At the rVV10 level, C20H16Br2 (P-1) (under biaxial strain of -0.75% in the (001) plane) shows an average volume per atom of 10 Å3/atom. Experimentally, unstrained C20H16Br2 (P-1) has a volume of 10.60 Å³/atom (133 K, diffraction).